Simulation summary

compound & space group & method & average volume per atom [Å³/atom] & expt. \\
\hline
cubic LiPtAl2 & Fm-3m & r2SCAN meta-GGA & 13.8 & volume 13.44 Å³/atom (diffraction) \\
CaLa9Sn2 & P4/mmm & r2SCAN meta-GGA & 34.4 & - \\
tetragonal Pt3AuZn2 & P4/mmm & r2SCAN meta-GGA & 14.9 & - \\
La2GaGe6 & C2/m & r2SCAN meta-GGA & 22.2 & - \\